Simulation summary

Compound & Space group & Case & Functional & Remark & Result & experimental value \\
\hline
La3O6Y & P3m1 & oxygen-site nitrogen (N_O) (site 3 of 6), 1 in every 18 substituted & DFT-LDA & - & calculated largest energy gap near the Fermi level 3.070 eV; calculated energy gap between occupied and unoccupied states 0.000 eV & - \\
HfZrO4 & Pc & neutral Zr-on-Hf antisite, 24-atom cell & DFT (PBE) & - & calculated largest energy gap near the Fermi level 4.007 eV; calculated energy gap between occupied and unoccupied states 4.007 eV & - \\
Ga4SSe3 & P3m1 & - & PBE0 & - & calculated largest energy gap near the Fermi level 2.706 eV; calculated energy gap between occupied and unoccupied states 2.706 eV & - \\
PbC2O4 (lead oxalate) & P-1 & - & r2SCAN+rVV10 & - & calculated largest energy gap near the Fermi level 2.961 eV; calculated energy gap between occupied and unoccupied states 2.961 eV & - \\
AsO4P & - & nanosheet & HSE06@PBE & - & calculated largest energy gap near the Fermi level 6.182 eV; calculated energy gap between occupied and unoccupied states 6.182 eV & - \\
SSeW & - & nanosheet & DFT (PBEsol) & - & calculated largest energy gap near the Fermi level 1.713 eV; calculated energy gap between occupied and unoccupied states 1.713 eV & - \\
Bi3SbSe6 & - & neutral selenium-site vacancy (V_Se) (site 2 of 6) in a sheet, supercell size: 20 atoms & HSE06@PBE & - & calculated largest energy gap near the Fermi level 0.795 eV; calculated energy gap between occupied and unoccupied states 0.652 eV & - \\
GeHfS8Zr2 & P-42m & neutral sulfur-site vacancy (V_S) (3-fold site), supercell size: 24 atoms & DFT (PBE) & - & calculated largest energy gap near the Fermi level 0.914 eV; calculated energy gap between occupied and unoccupied states 0.914 eV & - \\
F2Li3MnO2 & Cmmm & manganese-site platinum (Pt_Mn), 1 in every 4 substituted & DFT (PBEsol) & - & calculated largest energy gap near the Fermi level 0.357 eV; calculated energy gap between occupied and unoccupied states 0.219 eV & - \\
AlCu2GaO4 & P-3m1 & copper-site cadmium (Cd_Cu), -3% biaxial strain in the (0001) plane, 1/8 doping & DFT (PBEsol) & doubtful: the moment doesn't fit the electron count, so bands are partly filled on this k-mesh & calculated largest energy gap near the Fermi level 0.734 eV; calculated energy gap between occupied and unoccupied states 0.000 eV & undoped CuAl0.5Ga0.5O2 (alloy, R-3m): band gap 2.84 eV (optical absorption) \\
Al2As3In3P2 & Cm & - & DFT (PBE) & - & calculated largest energy gap near the Fermi level 0.315 eV; calculated energy gap between occupied and unoccupied states 0.315 eV & - \\
HgMgTe3Zn & Imm2 & tellurium-site chlorine (Cl_Te) (next to 2 Hg and 2 Zn), x_Cl = 16.7% & DFT (PBEsol) & - & calculated largest energy gap near the Fermi level 0.401 eV; calculated energy gap between occupied and unoccupied states 0.000 eV & - \\
YOCl (yttrium oxychloride) & P4/nmm & neutral chlorine-site vacancy (V_Cl), supercell size: 24 atoms & PBE0@PBE & - & calculated largest energy gap near the Fermi level 4.320 eV; calculated energy gap between occupied and unoccupied states 1.626 eV; net magnetic moment of the simulation cell (spin only) 1 μ_B; maximum atom-resolved spin moment 0.036 μ_B & - \\
GeI2 (germanium diiodide) & - & neutral iodine-site vacancy (V_I) in a sheet, supercell size: 36 atoms & HSEsol & - & calculated largest energy gap near the Fermi level 1.566 eV; calculated energy gap between occupied and unoccupied states 0.773 eV; net magnetic moment of the simulation cell (spin only) 1 μ_B; maximum atom-resolved spin moment 0.097 μ_B & - \\
GeS4Si & I-4 & silicon-site bismuth (Bi_Si), 1 in every 5 substituted & HSE06@PBE & - & calculated largest energy gap near the Fermi level 1.629 eV; calculated energy gap between occupied and unoccupied states 0.749 eV; net magnetic moment of the simulation cell (spin only) 1 μ_B; maximum atom-resolved spin moment 0.117 μ_B & - \\
CdIn4O8Zn & I-4m2 & - & PBEsol+D3(BJ) & - & calculated largest energy gap near the Fermi level 1.101 eV; calculated energy gap between occupied and unoccupied states 1.101 eV & - \\
Ge3N8Si3 & Pm & neutral antisite silicon on the germanium sublattice (Si_Ge) (site 1 of 3), supercell size: 28 atoms & HSE06@PBE & - & calculated largest energy gap near the Fermi level 5.082 eV; calculated energy gap between occupied and unoccupied states 5.082 eV & - \\
Zn2SeTe & P3m1 & neutral Zn vacancy (site 5 of 6), 36-atom cell & DFT (PBEsol) & - & calculated largest energy gap near the Fermi level 0.323 eV; calculated energy gap between occupied and unoccupied states 0.000 eV & undoped ZnSe0.5Te0.5 (alloy, F-43m): band gap 2.3 eV \\
NaYF4 (sodium yttrium fluoride) & R-3m & fluorine-site oxygen (O_F) (10-fold site), x_O = 6.25% & HSE06@PBE & - & calculated largest energy gap near the Fermi level 4.859 eV; calculated energy gap between occupied and unoccupied states 3.391 eV; net magnetic moment of the simulation cell (spin only) 1 μ_B; maximum atom-resolved spin moment 0.467 μ_B & - \\
β-Si3N4 & P63/m & - & HSE06@PBE & - & calculated largest energy gap near the Fermi level 5.814 eV; calculated energy gap between occupied and unoccupied states 5.814 eV & Si3N4 (amorphous): band gap 5.0 eV (approximate value) \\
KNaSe & F-43m & - & WC & - & calculated largest energy gap near the Fermi level 1.954 eV; calculated energy gap between occupied and unoccupied states 1.954 eV & - \\
SrTiO3 (STO) & Amm2 & neutral oxygen-site vacancy (V_O) (site 1 of 2), supercell size: 40 atoms & DFT (PBEsol) & - & calculated largest energy gap near the Fermi level 2.110 eV; calculated energy gap between occupied and unoccupied states 0.000 eV & undoped SrTiO3 (Pm-3m): band gap 3.2 eV (298 K) \\
tetragonal perovskite PTO & - & lead-site bismuth (Bi_Pb), 1 in every 6 substituted & DFT (PBEsol) & - & calculated largest energy gap near the Fermi level 1.964 eV; calculated energy gap between occupied and unoccupied states 0.000 eV & - \\
PdSnTh & F-43m & - & PBE0 & - & calculated largest energy gap near the Fermi level 1.205 eV; calculated energy gap between occupied and unoccupied states 1.205 eV & - \\
smithsonite (zinc carbonate) & - & zinc-site antimony (Sb_Zn), 1 in every 8 substituted & PBE+D3(BJ) & - & calculated largest energy gap near the Fermi level 3.028 eV; calculated energy gap between occupied and unoccupied states 0.000 eV & - \\
AlAsInP & P3m1 & neutral aluminum-site vacancy (V_Al), supercell size: 36 atoms & r2SCAN meta-GGA & - & calculated largest energy gap near the Fermi level 1.331 eV; calculated energy gap between occupied and unoccupied states 0.000 eV & - \\
CuORb & I4/mmm & oxygen-site nitrogen (N_O), x_N = 25% & PBE0 & doubtful & calculated largest energy gap near the Fermi level 2.634 eV & - \\
CdHg2Te3 & C2 & with -1.2% equibiaxial strain parallel to (001) in the ordered crystal's frame & DFT (PBEsol) & - & calculated largest energy gap near the Fermi level 0.613 eV; calculated energy gap between occupied and unoccupied states 0.613 eV & - \\
zinc-blende GeSi & F-43m & germanium-site carbon (C_Ge), x_C = 6.25% & HSE06@PBE & - & calculated largest energy gap near the Fermi level 0.977 eV; calculated energy gap between occupied and unoccupied states 0.977 eV & Si0.5Ge0.5 (alloy, amorphous): optical gap 1.43 eV (film, hydrogenated a-Si,Ge:H, about 50 at.% Ge, magnetron sputtered, Tauc plot) \\
Mg4S2SeTe & P3m1 & neutral Te-on-Se antisite, 32-atom cell & DFT (PBE) & - & calculated largest energy gap near the Fermi level 1.388 eV; calculated energy gap between occupied and unoccupied states 1.388 eV & - \\
Cd2MgO6Zn3 & P3m1 & - & HSE06@PBE & - & calculated largest energy gap near the Fermi level 1.763 eV; calculated energy gap between occupied and unoccupied states 1.763 eV & - \\
NiRb2Te2 & C2/m & tellurium-site phosphorus (P_Te), 1 in every 14 substituted & DFT (PBE) & - & calculated largest energy gap near the Fermi level 0.274 eV; calculated energy gap between occupied and unoccupied states 0.274 eV & - \\